Formula	Space group	System	Method	Remark	Result	measured
kagome Sn$_{2}$Fe$_{3}$	-	-	r²SCAN	-	bulk modulus 81 GPa	-
Ti$_{16}$Fe$_{12}$ZnCa$_{3}$O$_{48}$	No. 1	-	r2SCAN+U	-	volume 10.5 Å³/atom	-
AlCoSc	No. 63	-	r²SCAN	-	bulk modulus 113 GPa	-
ScAsTe	P4/nmm	-	r2SCAN+rVV10	-	formation energy -1.12 eV/atom	-
RhNiLa$_{2}$	No. 38	-	r²SCAN	-	density 7.86 g/cm³; energy above competing phases 12 meV/atom; cohesive energy 5.02 eV/atom; states at Fermi level 0.58 per eV per atom	-
AlTa	No. 65	(111)-oriented surface	r²SCAN	-	work function 4.65 eV	-
FeCoGa4	I4/mmm	-	r²SCAN	-	formation energy -0.17 eV/atom	-
wurtzite carborundum	-	-	r²SCAN	-	formation energy -0.29 eV/atom	SiC (3C, F-43m): formation enthalpy -62.7 kJ/mol (298 K)
Bi$_{2}$YO$_{4}$Cl	No. 123	-	r²SCAN	-	magnetic moment 0.00 μB/atom	-
Pd$_{2}$Li$_{2}$H	No. 123	-	r²SCAN	-	volume 11.5 Å³/atom	-
Ag2HgSiSeS3	Cm	(001) surface	r2SCAN+rVV10	-	surface energy 0.44 J/m2	-
LiAgO	I4/mmm	-	r2SCAN+rVV10	-	formation energy -1.12 eV/atom	-
Tb$_{2}$GeCl$_{2}$	No. 164	-	r2SCAN+D4	-	density 5.74 g/cm³; energy above competing phases -38 meV/atom	-
Ga$_{6}$PtRu$_{5}$	No. 71	(001)-oriented surface	RPBE	-	surface energy 1.43 J/m2	-
In	I4/mmm	-	r²SCAN	-	volume 26.3 Å³/atom	volume 26.14 Å³/atom (diffraction)
TiYSbO$_{6}$	No. 149	(2$\bar{1}$$\bar{1}$2)-oriented surface	r²SCAN	-	adsorption energy of H2O on a metal or metalloid ion -1.34 eV; adsorption energy of NH3 on a metal or metalloid ion -1.55 eV; adsorption energy of H2O on a metal or metalloid ion less that of NH3 0.21 eV	-
VCuRb$_{2}$S$_{4}$	No. 70	-	r²SCAN	-	electronic permittivity by r2SCAN 4.36	-
MgSnB$_{2}$O$_{6}$	No. 148	-	a hybrid's calculation of manganese's light (HSE06 ΔSCF on r2SCAN+U's structure, scaled to measurement)	-	energy of Mn²⁺'s emission 1.958 eV	-
Ag$_{3}$Tb$_{2}$RbTe$_{5}$	No. 63	neutral vacancy on the Te sublattice (VTe)	r2SCAN+rVV10	4f moments left out	change of the net moment by a vacancy 0.00 μB	-
LiPrW2O8	P-1	-	r²SCAN	-	bulk modulus 83 GPa	-
Al$_{7}$MgLa$_{2}$	No. 115	-	r²SCAN	-	volume 21.8 Å³/atom	-
GaCaLiN$_{2}$	No. 14	-	r2SCAN+U, scaled to measurement	-	energy of Mn²⁺'s emission from r2SCAN+U 1.93 eV	-
TcCd11As24	C222	(111) surface	r²SCAN	perhaps lowered by a distortion	surface energy 0.51 J/m2	-
GaCd$_{2}$CuTe$_{4}$	No. 121	-	HSE06+D3	-	formation energy -0.39 eV/atom	-